{"compound": "monoclinic ordered Si0.5Ge2.5N4", "space_group": "No. 6", "system": "V_N⁰ (site 4 of 8), supercell size: 28 atoms", "method": "DFT (PBE)", "remark": "doubtful: the moment doesn't fit the electron count, so bands are partly filled on this k-mesh", "theoretical largest energy gap near the Fermi level [eV]": 0.391, "theoretical ε(lowest unoccupied) − ε(highest occupied) [eV]": 0.000}
{"compound": "tetragonal ordered Rb0.5K0.5Cl (110)", "space_group": "No. 123", "system": "film 9.8 angstroms in thickness", "method": "DFT (PBE)", "theoretical min. direct gap [eV]": 4.735}
{"compound": "rhombohedral NiClI", "space_group": "No. 160", "system": "ultrathin sheet, 2L", "method": "hybrid DFT (HSE06)", "total magnetic moment per atom [μB/atom]": 0.67}
{"compound": "rock-salt ZnO (001)", "system": "film 8.5 angstroms in thickness", "method": "PBE+D3(BJ)", "VBM depth below vacuum [eV]": 5.08, "lab value": "ZnO (P63mc): ionisation energy = 7.82 eV (photothreshold)"}
{"compound": "trigonal ordered Cd0.5Zn0.5Te (11-20)", "space_group": "No. 156", "system": "film 4.4 angstroms in thickness", "method": "DFT (r2SCAN)", "VBM depth below vacuum [eV]": 5.85}
{"compound": "CuAlTe2", "space_group": "I-42d", "system": "(110) surface, 6.5 Å film", "method": "DFT (PBE)", "VBM depth below vacuum [eV]": 5.14}
{"compound": "monoclinic ordered W0.5Mo0.5S2", "space_group": "No. 8", "system": "ultrathin sheet, 2L", "method": "PBE0@PBE", "remark": "doubtful", "VBM depth below vacuum [eV]": 5.93}
{"compound": "tetragonal silver thallium iodide AgTlI2", "space_group": "No. 140", "method": "WC", "cell volume per atom [Å^3/atom]": 31.8, "lab value": "volume = 33.30 Å³/atom (diffraction)"}
{"compound": "orthorhombic scandium niobium silicide ScNbSi4 (010)", "space_group": "No. 38", "system": "film 7.3 angstroms in thickness", "method": "DFT (PBE)", "mean nearest-neighbour distance [Å]": 2.519, "film thickness (nucleus to nucleus) [Å]": 6.157, "separation of the closest pair of atoms [Å]": 2.381}
{"compound": "B3 MgSe", "method": "PET-MAD-S 1.6 (machine-learned potential)", "cell volume per atom [Å^3/atom]": 26.4}
{"compound": "monoclinic magnesium nickel telluride MgNiTe4", "space_group": "No. 14", "method": "PET-OMat-S (machine-learned potential)", "lowest Γ-point phonon frequency excluding acoustic modes (imaginary reported as negative) [cm-1]": 49.99}
{"compound": "rhombohedral GeBiSbTe4", "space_group": "No. 160", "system": "Te_Ge⁰, supercell size: 28 atoms", "method": "rev-vdW-DF2", "mean outward relaxation of the nearest neighbours around the defect [Å]": 0.338, "largest host-atom relaxation distance [Å]": 0.377}
{"compound": "Ga3PAs2", "space_group": "P3m1", "system": "neutral As vacancy (site 2 of 2), 24-atom cell, from the pure elements", "method": "SCAN", "remark": "doubtful: it includes the strain energy of another functional's geometry", "E_f [eV]": 3.48}
{"compound": "monoclinic MoSeTe", "space_group": "No. 11", "system": "ultrathin sheet, 1-layer-thick film", "method": "PBE+D3(BJ)", "mean nearest-neighbour distance [Å]": 2.609, "height difference Δz between the highest and lowest atoms [Å]": 3.740, "lattice constant a [Å]": 3.235, "lattice parameter b [Å]": 6.295}
{"compound": "body-centered cubic Mo (110)", "system": "film 11.1 angstroms in thickness", "method": "WC", "theoretical E_g [eV]": 0.00, "lab value": "bulk Mo (Im-3m): band gap = 0 eV (a metal, no gap)"}
{"compound": "tetragonal ordered In0.5Al0.5Sb", "space_group": "No. 115", "method": "DFT (LDA)", "bulk modulus [GPa]": 52}
{"compound": "tetragonal Ti3Pt3Ge2Si (100)", "space_group": "No. 119", "system": "film 4.2 angstroms in thickness", "method": "PET-OMat-S+D3(BJ) (machine-learned potential)", "surface formation energy [J m⁻²]": 2.21}
{"compound": "rock-salt BaSe (110)", "system": "film 9.3 angstroms in thickness", "method": "HSE06@PBE", "VBM depth below vacuum [eV]": 4.54, "lab value": "BaSe (cubic, Fm-3m): ionisation energy = 4.7 eV (298 K, photoelectric threshold)"}
{"compound": "KRbSn2O3", "space_group": "R-3m", "method": "DFT (PBEsol)", "C33 [GPa]": 44.10, "C44 [GPa]": 15.15, "highest zone-center phonon frequency of the computed cell [cm-1]": 689.8, "ν_VRH": 0.191, "isotropic aggregate V_P [km/s]": 3.613, "v_t (polycrystal) [km/s]": 2.233}
{"compound": "full-Heusler VCo2Sn (110)", "system": "film 4.3 angstroms in thickness", "method": "DFT (PBE)", "remark": "doubtful", "N(E) within ~0.2 eV of E_F [states/eV per atom]": 1.150, "spin polarisation near the Fermi level [%]": 4.32, "largest single-site spin moment (m_max) [Bohr magnetons]": 0.626}
{"compound": "defect chalcopyrite CdGa2Te4", "system": "Te_Ga⁰ (site 2 of 2), 35-atom simulation cell, with respect to the elemental phases", "method": "DFT (PBEsol)", "remark": "doubtful: it includes the strain energy of another functional's geometry", "E_f [eV]": 2.17}
{"compound": "TaW6", "space_group": "Fmmm", "method": "DFT (PBEsol)", "remark": "without LO-TO splitting", "highest phonon wavenumber at q = 0 (without LO–TO splitting) [cm-1]": 218}
{"compound": "monoclinic Li4Nb3Mn3Te2O16", "space_group": "No. 8", "system": "V_O⁰ (site 2 of 12), supercell size: 28 atoms", "method": "DFT (PBEsol)", "remark": "not the ground state; doubtful: the moment doesn't fit the electron count, so bands are partly filled on this k-mesh", "total spin moment per cell [Bohr magnetons]": 14.44, "largest single-site spin moment (m_max) [Bohr magnetons]": 4.333}
{"compound": "tetragonal zinc indium sulfide ZnIn2S4", "space_group": "No. 141", "system": "Cu_Zn, site fraction 1/4", "method": "DFT (PBE)", "remark": "doubtful: it includes the strain energy of another functional's geometry", "energy of substitution [eV]": 1.70}